Cu2PtGa in P4/mmm, (221) surface / r2SCAN+rVV10 / work function 4.8 eV
InGa3N4 in Cm / hybrid DFT (HSE06) / theoretical band gap 2.2 eV [observed: InGa3N4 (alloy, P63mc): band gap 2.55 eV (film, 105 nm, 295 K, optical transmission)]
Ta48Ge15S in P1 / DFT (r2SCAN) / bulk modulus 214 GPa
Rh-Cu-Al compound RhCuAl2 in Fm-3m, (110) facet / r2SCAN+rVV10 / surface energy 1.7 J/m²
CaSiP2 in I-42d / DFT (r2SCAN) / density 2.50 g/cm³ / energy above competing phases 28 meV/atom / cohesive energy 4.18 eV/atom
Li2Y3Au3 in P63/mcm / DFT (r2SCAN) (remark: −3.60 eV and −3.47 eV on other faces) / adsorption energy of S by r2SCAN -2.56 eV
PaBO4 in I41/amd / DFT (r2SCAN) / energy of formation -3.3 eV per atom
Rh2Ge3Te3 in R-3, (0001) facet / DFT (r2SCAN) / surface energy 0.8 J/m²
HgZr3C2Sb2 in R-3m / DFT (r2SCAN) / volume 21 Å³ per atom
V3W13SnSb (vanadium tungsten tin antimonide) in I4mm / DFT (r2SCAN) / energy of formation 0.0 eV per atom
K2Y2Se3 (potassium yttrium selenide) in R-3m / r2SCAN+rVV10 / energy of formation -1.7 eV per atom
Ba-Pd compound Ba2Pd3 in Cmce, (010) facet / DFT (r2SCAN) / surface energy 0.6 J/m²
La2IrTa3O12 (lanthanum iridium tantalum oxide) in P-1 / r2SCANh / net moment 0.0 μB per atom
Ba2AlNbO6 (barium aluminum niobium oxide) in Pmc21 / hybrid DFT (HSE06) / theoretical least direct gap 4.86 eV / theoretical band gap with spin-orbit coupling 4.85 eV
LuVO4 (lutetium vanadium oxide) in Cmcm / DFT (r2SCAN) / shear modulus 42 GPa / Young's modulus 108 GPa
CuNa2SbS4 in I-4 / DFT (r2SCAN) / net moment 0.0 μB per atom
chalcopyrite MgSiSb2 / r2SCAN+rVV10 / volume 30 Å³ per atom
Y-Pd compound Y2Pd in I4/mcm / DFT (r2SCAN) / volume 26 Å³ per atom
NiSiTe in R-3m / DFT (r2SCAN) / volume 19 Å³ per atom
CrKO3F in P1 / DFT (r2SCAN) / shear modulus 12 GPa / Young's modulus 30 GPa
Nd11As12Se11 in Pm / DFT (r2SCAN) / energy of formation -1.6 eV per atom
TiSb2 (titanium antimonide) in Pnma, (101) facet / r2SCAN+rVV10 / work function 4.3 eV
TaNbSi in P-62m / DFT (r2SCAN) / volume 16 Å³ per atom
Fe15Co12Cu2Ga3 in R-3m / DFT (r2SCAN) / volume 12 Å³ per atom
BiO5As in C2/c, (11-2) facet / HSE06, as a correction to r2SCAN+rVV10 / ionisation energy by HSE06 8.59 eV / electron affinity by HSE06 at the most stable face 6.20 eV
ScTi2TaC4 (scandium titanium tantalum carbide) in R-3m / DFT (r2SCAN) / density 6.99 g/cm³ / energy above competing phases 75 meV/atom / cohesive energy 7.31 eV/atom / states at Fermi level 0.15 per eV per atom
IrRu2TaTiGeSi in Cc / DFT (r2SCAN) / theoretical least direct gap 0.42 eV
BiGaO3 in Pcca / hybrid DFT (HSE06) / theoretical least direct gap 3.15 eV / theoretical band gap with spin-orbit coupling 2.88 eV
Ag35Se (silver selenide) in P-6m2, (10-11) facet / DFT (r2SCAN) / surface energy 0.9 J/m²
α-quartz-type AlPO4 / r2SCAN+rVV10 / theoretical band gap 6.5 eV [observed: AlPO4 (phase not stated): optical gap 8.1 eV]
HfNTe in C2/c / HSEsol / theoretical band gap 0.6 eV
Sr2YW2N6 (strontium yttrium tungsten nitride) in I4/mmm, (001) facet / DFT (r2SCAN) / surface energy 0.6 J/m²